First-principles data

[r2SCAN+rVV10] C13H14ClN3O3Pt (P-1, triclinic): calculated smallest direct gap including spin–orbit coupling (SOC) = 2.12 eV
[r2SCAN+rVV10] Tl2PbSiO4 (Pmn21, orthorhombic): calculated smallest direct gap including spin–orbit coupling (SOC) = 2.01 eV
[r2SCAN+rVV10] C9H4I2OS2 (P21/c, monoclinic): calculated smallest direct gap including spin–orbit coupling (SOC) = 2.57 eV
[r2SCAN+rVV10] Ba2HfTe4 (P21/m, monoclinic): calculated smallest direct gap including spin–orbit coupling (SOC) = 1.67 eV
[r2SCAN+rVV10] rock-salt thallium bromide (Fm-3m, cubic): calculated smallest direct gap including spin–orbit coupling (SOC) = 2.05 eV [measured: TlBr (Pm-3m): smallest direct gap 3.05 eV (optical)]
[r2SCAN] LiTl3F6 (Fm-3m): calculated smallest direct gap including spin–orbit coupling (SOC) = 3.48 eV
[r2SCAN] LiTl2GaF6 (Fm-3m, cubic): calculated smallest direct gap including spin–orbit coupling (SOC) = 4.51 eV
[r2SCAN+rVV10] CsTlBeBr4 (P21/m, monoclinic): calculated smallest direct gap including spin–orbit coupling (SOC) = 3.63 eV
[r2SCAN+rVV10] HgZn2In2I6 (P-1, triclinic): calculated smallest direct gap including spin–orbit coupling (SOC) = 1.92 eV
[r2SCAN+rVV10] Tl2TeI4Cl2 (C2/m, monoclinic): calculated smallest direct gap including spin–orbit coupling (SOC) = 1.74 eV
[r2SCAN+rVV10] CsReCl4 (Ama2, orthorhombic): calculated smallest direct gap including spin–orbit coupling (SOC) = 1.22 eV
[r2SCAN+rVV10] CsTlIBr (R3m, rhombohedral): calculated smallest direct gap including spin–orbit coupling (SOC) = 3.10 eV
[r2SCAN] Ba3PdSn2O9 (P-3m1, trigonal): calculated smallest direct gap including spin–orbit coupling (SOC) = 0.63 eV
[r2SCAN+rVV10] ordered SnSe0.5S0.5 (Pmc21, orthorhombic): calculated smallest direct gap including spin–orbit coupling (SOC) = 1.12 eV
[r2SCAN] TlPtIO6 (P312, trigonal): calculated smallest direct gap including spin–orbit coupling (SOC) = 2.10 eV
[r2SCAN] KAgTeF6 (P3, trigonal): calculated smallest direct gap including spin–orbit coupling (SOC) = 3.88 eV